hexagonal close-packed Al, +2.4% shear, axes [1-100] and [0001] / HSE / electronic DOS in a window of about ±0.2 eV centered on the Fermi energy 0.371 states/eV per atom / mean Fermi velocity ⟨v_F⟩ 16.32 10⁵ m/s / ΔE vs. the undeformed cell 0.772 meV/atom / tangential stress 0.281 GPa
Mo3S3Se2Te (P3m1), -0.8% uniaxial strain along [1-100] / r²SCAN+D3(BJ) / lowest Γ-point phonon frequency excluding acoustic modes (imaginary reported as negative) 20.71 cm^-1
orthorhombic AlZn₂AuLa (Imm2, No. 44) / OFR2 (remark: doubtful: it includes the strain energy of another functional's geometry) / formation energy per atom -0.56 eV atom⁻¹
rhombohedral Zn₄MgSe₂Te₃ (R3m, No. 160) / PBEsol+D3(BJ) (remark: doubtful: the result may owe much to the strain of another method's geometry) / calculated band-gap energy 0.66 eV
trigonal Zn₂Hg₄S₃Se₃ (P3m1, No. 156) / DFT-LDA (remark: without LO-TO splitting) / highest optical phonon frequency at Γ 327 cm^-1
trigonal ZnSrSbH (P3m1, No. 156) / DFT-LDA / electron effective mass m* 0.23 m_0
hexagonal Co₃Ta₄ (P6/mmm, No. 191) / r²SCAN / phonon contribution to the basal-plane electrical resistivity at room temperature 49.84 μΩ-cm / phonon-limited electrical resistivity ρ_c at room temperature 22.98 μΩ-cm / dimensionless electron–phonon coupling λ_el-ph 0.538 / conduction-electron mean free path at room temperature 3.470 nm
trigonal Sn₂ZrS₂Se₄ (P3m1, No. 156), uniaxially strained by +1.2% along [0001] / r²SCAN+D3(BJ) / lowest Γ-point phonon frequency excluding acoustic modes (imaginary reported as negative) 18.55 cm^-1
ZnGeAs2 (R3m) / GGA-PBEsol (remark: doubtful) / electron-phonon resistivity at 300 K 57.2 μΩ-cm
tetragonal CaCsP (P4/nmm, No. 129), external pressure of 4 GPa / r²SCAN / ε_s 9.8
monoclinic Ga₂SSeTe (Cm, No. 8) / GGA-PBEsol / bulk modulus B 30 GPa
Ni2GeO4 (Fd-3m) / SevenNet-l3i5 (machine-learned potential) / lowest Γ-point phonon frequency excluding acoustic modes (imaginary reported as negative) 132.2 cm^-1
MgCd2ZnSe4 (Cm) / r²SCAN+D3(BJ) / average volume per atom 26.2 Å^3/atom
tetragonal SnPbSe₂ (P4/mmm, No. 123), +1.6% biaxial strain parallel to (001), zero out-of-plane strain / PET-OMAD-S (machine-learned potential) / lowest Γ-point phonon frequency excluding acoustic modes (imaginary reported as negative) -56.12 cm^-1
tetragonal SnHfO₄ (P-42₁m, No. 113) / r²SCAN+SOC / calculated band-gap energy 3.36 eV
NiAs-type CuSn (P6₃/mmc, No. 194) / PET-OMat-S (machine-learned potential) / average volume per atom 19.4 Å^3/atom; vs experiment: volume = 19.33 Å³/atom (diffraction)
rock-salt GaN (Fm-3m), -1% biaxial strain in the (111) plane / HSE / lattice constant a 4.186 angstrom / density 7.584 g/cm³ / average nearest-neighbor distance ⟨d_NN⟩ 2.093 angstrom / minimum first-shell distance around Ga 2.093 angstrom / longest Ga bond length in the first coordination shell 2.093 angstrom / strain component in the direction normal to (111) 0.333 %; vs experiment: unstrained GaN (wurtzite, P63mc): density = 6.1 g/cm³ (300 K)
hexagonal ScNaO₂ (P6₃/mmc, No. 194) / HSE / calculated band-gap energy 5.79 eV
Sc4Zr2Cr2ON (I4/mmm) / HSE / magnetization M 0.78 Bohr magnetons per atom
tetragonal Ga₂PtRu (P4/mmm, No. 123) / DFT-LDA / average volume per atom 13.6 Å^3/atom
monoclinic SnGe₂Br₆ (C2/m, No. 12) / HSE / calculated smallest valence-to-conduction band gap at the same k-point 2.646 eV
trigonal ZnHgBe₂Te₄ (P3m1, No. 156) / HSE (remark: without LO-TO splitting) / highest optical phonon frequency at Γ 488 cm^-1
hexagonal NbZrN₂ (P-6, No. 174) / optB86b-vdW / electronic DOS in a window of about ±0.4 eV centered on the Fermi energy 0.434 states/eV per atom
monoclinic GaAl₃In₂P₄Sb₂ (Cm, No. 8) / r²SCAN / mean interatomic distance between gallium and its 4 nearest neighbouring atoms 2.504 angstrom / mean interatomic distance between aluminum and its 4 nearest neighbouring atoms 2.489 angstrom